Computed values

Task: estimate the DFT-r2SCAN result for CoV2O4 [Fd-3m].
Answer: density of states within about 0.4 eV of the Fermi level 0.555 states/eV per atom, spin polarisation near the Fermi level 80.70 % and largest spin moment on one atom 2.412 μB
Experiment gives it an ordered moment of 3.05 μB (spinel, ferrimagnetic, for Co, 5 K, neutron diffraction).